DFT results

Formula  Space group  Case  measured  Method  V/N [Å^3/atom]
AlBP2  R3m  -  -  PBEsol  15.8
Ta2ZrC3  I4/mmm  -  -  PBEsol  11.5
rock salt ScSb  -  at 3 GPa  ScSb (Fm-3m) at ambient pressure: volume 24.87 Å³/atom (diffraction)  LDA  22.8
diamond (C)  -  at 12 GPa  C (Fd-3m) at ambient pressure: volume 5.67 Å³/atom (293 K, diffraction)  PBE  5.6
ZnSe  -  (001)-plane biaxial strain: -2.4%  unstrained ZnSe (F-43m): volume 22.55 Å³/atom (diffraction)  SevenNet-0 (machine-learned potential)  23.2
CuLaSe2  R-3m  -  CuLaSe2 (P21/c): volume 23.06 Å³/atom (diffraction)  r²SCAN  33.5
BeTe  F-43m  +2.4% biaxial strain in the (110) plane  -  PBE+D4  22.7
MoTiN2  P-6m2  -  -  PET-OMat-S (machine-learned potential)  9.9
tetragonal ZrO2  -  ε_[110] = +2%, uniaxial  unstrained ZrO2 (P42/nmc): volume 11.13 Å³/atom (diffraction)  PBEsol  11.2
epsilon-TiH2  I4/mmm  at 2.5 GPa  TiH2 (I4/mmm) at ambient pressure: volume 7.25 Å³/atom (diffraction)  r²SCAN  7.0
hcp Hf  -  -  volume 22.35 Å³/atom (diffraction)  revPBE  22.8
Au3Ta  Fm-3m  -  -  PET-OMAD-S (machine-learned potential)  16.9
hexagonal close-packed Li  -  ε_[0001] = +3%, uniaxial  unstrained Li (P63/mmc): volume 21.34 Å³/atom (78 K, diffraction)  PET-MAD-S 1.6 (machine-learned potential)  21.7
β-Sn  I41/amd  (001)-plane biaxial strain: +2.4%  unstrained Sn (I41/amd): volume 27.06 Å³/atom (298 K, diffraction)  PBEsol  27.6
Au2Ba  P6/mmm  (10-10)-plane biaxial strain: +0.5%  unstrained Au2Ba (P6/mmm): volume 27.44 Å³/atom (diffraction)  r²SCAN  28.5
B2 AlCo  -  at 6 GPa  -  EAM (force field)  10.6
NbTiHfN3  I4mm  -  -  PET-MAD-S 1.6 (machine-learned potential)  10.8
Al2AsP  P-4m2  m/n superlattice, m = 3, n = 3  -  PET-OMat-S+D3(BJ) (machine-learned potential)  21.5
Ru3Ta2Ti  P4/mmm  -  -  PBEsol  15.0
NaNO2  Imm2  -0.5% biaxial strain in the (010) plane  unstrained NaNO2 (Imm2): volume 13.00 Å³/atom (30 K, diffraction)  LDA  12.0
SnCa  Cmcm  -  -  PBEsol  29.4
ZrS  P4/nmm  -  volume 19.88 Å³/atom (diffraction)  GFN1-xTB (tight binding)  20.0
CdBeSSe  P3m1  (0001)-plane biaxial strain: -2.4%  -  PBEsol+D3(BJ)  19.1
CsCl-type LuHg  Pm-3m  -  volume 23.46 Å³/atom (diffraction)  PBE  24.4